Calculated properties

Within optB86b-vdW, CaAg3Ga (space group I4mm) is found to have a calculated E_gap of 0.00 eV. Within GGA-PBEsol, ZrIr2Zn (space group P4/mmm) (-0.75% biaxial strain in the (110) plane) (remark: without LO-TO splitting) is found to have a highest-frequency Γ mode without LO–TO splitting of 232 1/cm. Pb6S3SeTe2 (space group C2/m) (+3.6% shear strain between [010] and [100]) was studied in DD-RSH-CAM, where its calculated E_gap equals 0.59 eV. Ru3Ni3Ge2Si (space group P-62m) was studied in r²SCAN (remark: doubtful), where its electron-phonon resistivity at 300 K equals 87.2 μΩ-cm. Within r²SCAN+D4, Ga6AlAs7 (space group R3m) is found to have a calculated E_gap of 1.07 eV. Within r²SCAN, Ta2Ag (space group P4/nmm) is found to have an average volume per atom of 17.7 A^3/atom. Al2SSe2 (space group Cc) was studied in LDA, where its average volume per atom equals 22.9 A^3/atom. Within PET-OMat-S (machine-learned potential), Nb8Cu (space group I4/mmm) is found to have an elastic constant C44 of 34.33 GPa, a Poisson's ratio from the Hill-averaged bulk and shear moduli of 0.398, an isotropic aggregate VP of 5.112 km s⁻¹, a polycrystalline shear wave velocity of 2.105 km s⁻¹ and a Debye characteristic temperature from elastic data of 272.0 K. B4PAs2Sb (space group R3m) was studied in GGA-PBEsol, where its bulk elastic modulus equals 134 GPa. Within HSE, Mg3Cd3Se5Te (space group P3m1) is found to have an E_form of -1.05 eV atom⁻¹. Mg4IrCuGe2 (space group P-6m2) was studied in r²SCAN+SOC, where its average volume per atom equals 17.2 A^3/atom. Within r²SCAN+D3(BJ), TiSnS3Se (space group Pm) (at 8 GPa) is found to have a mean density of states in a window of roughly ±0.2 eV centred on EF of 0.147 states/eV per atom. ordered Sn0.5Ge0.5 (space group P6_3mc) (+1% uniaxial strain along [0001], other dimensions held) was studied in GGA-PBEsol, where its mean density of states in a window of roughly ±0.2 eV centred on EF equals 0.044 states/eV per atom, its elastic strain energy equals 0.996 meV/atom and its stress along the uniaxial loading direction (positive for tension) equals 1.122 GPa. GeC (space group P-6m2) (-3% biaxial strain in the (0001) plane) was studied in GFN1-xTB (tight binding), where its elastic strain energy equals 28.34 meV/atom and its average in-plane stress (tensile positive) equals -12.64 GPa. SrAg2Cu (space group R3m) was studied in MACE-MPA-0 (machine-learned potential), where its Voigt–Reuss–Hill shear modulus equals 15.81 GPa, its aggregate Young's modulus Y (VRH) equals 41.74 GPa, its elastic constant C11 equals 78.11 GPa, its elastic constant C12 equals 38.53 GPa, its elastic constant C13 equals 20.63 GPa and its elastic constant C33 equals 49.20 GPa. Within LDA, SrLa2Hg3 (space group P4/mmm) is found to have a calculated E_gap of 0.00 eV. SrZnO2 (space group Cmcm) was studied in GGA-PBEsol, where its average volume per atom equals 13.6 A^3/atom. Experiment gives SrZnO2 (Pnma) a volume of 13.90 Å³/atom (diffraction). ZrMoZn6 (space group P4/mmm) was studied in GGA-PBEsol, where its average volume per atom equals 15.1 A^3/atom. Within LDA+SOC, ordered MoS0.5Se0.5Te (space group Pm) (on the lattice of Ti2SSeTe2) is found to have a mean density of states in a window of roughly ±0.2 eV centred on EF of 0.481 states/eV per atom. Within GGA-PBEsol, WO3 (space group Pm-3m) (+3.6% biaxial strain in the (111) plane, other dimensions held) is found to have a min. optical phonon freq. at Γ (imag. as negative) of -370.0 1/cm. PtAg3 (space group Pm-3m) was studied in r²SCAN, where its a equals 4.051 Å, its density ρ equals 12.95 g/cc, its mean NN distance equals 2.865 Å, its smallest first-neighbour distance of platinum equals 2.865 Å and its distance from Pt to its farthest first-shell neighbor equals 2.865 Å. Within B3LYP, SrSnSSe (space group Pmm2) is found to have a calculated E_gap of 1.26 eV. Within SCAN+rVV10, LaTi2MgC (space group P4/mmm) (remark: doubtful: the cells may be in different spin or electronic states, so their differences needn't come from the stated change) is found to have a mean density of states in a window of roughly ±0.2 eV centred on EF of 1.110 states/eV per atom. MgPb3S4 (space group P3m1) was studied in vdW-DF-cx, where its average volume per atom equals 31.2 A^3/atom. BaScAgSe3 (space group Cmcm) was studied in PET-OMAD-S (machine-learned potential), where its Voigt–Reuss–Hill shear modulus equals 27.77 GPa, its aggregate Young's modulus Y (VRH) equals 70.59 GPa, its Poisson's ratio from the Hill-averaged bulk and shear moduli equals 0.271, its isotropic aggregate VP equals 3.853 km s⁻¹, its polycrystalline shear wave velocity equals 2.160 km s⁻¹ and its Debye characteristic temperature from elastic data equals 246.4 K. PtTe (space group R-3m) (+2.4% uniaxial strain along [1-100]) was studied in HSE06+D3(BJ), where its mean density of states in a window of roughly ±0.2 eV centred on EF equals 0.370 states/eV per atom, its mean carrier speed at the Fermi energy equals 10.02 10⁵ m/s, its elastic strain energy equals 2.719 meV/atom and its stress along the uniaxial loading direction (positive for tension) equals 1.777 GPa. Within GGA-PBEsol, ordered Hg0.5Cd0.5S0.75Se0.25 (space group P3m1) is found to have a Voigt–Reuss–Hill shear modulus of 15.66 GPa, an aggregate Young's modulus Y (VRH) of 43.08 GPa, an elastic constant C11 of 80.39 GPa, an elastic constant C12 of 50.48 GPa, an elastic constant C13 of 41.84 GPa and an elastic constant C33 of 90.51 GPa. Within LDA, CaZrIr2 (space group P4/mmm) (-3% biaxial strain in the (001) plane) (remark: doubtful) is found to have a mean carrier speed at the Fermi energy of 6.813 10⁵ m/s. Within WC, NbPt2 (space group Immm) (-0.8% biaxial strain in the (001) plane) is found to have a mean density of states in a window of roughly ±0.2 eV centred on EF of 0.526 states/eV per atom and a mean carrier speed at the Fermi energy of 6.292 10⁵ m/s. Within HSE, Mn2PtPd (space group P4/mmm) (remark: not the ground state; without LO-TO splitting) is found to have a highest-frequency Γ mode without LO–TO splitting of 233 1/cm. Within HSE, BaRh (space group P6_3/mmc) (remark: without LO-TO splitting) is found to have a highest-frequency Γ mode without LO–TO splitting of 298 1/cm. Within GGA-PBEsol, Sc3RhIn3Si2 (space group P-62m) is found to have an electron-phonon resistivity at 300 K of 31.9 μΩ-cm.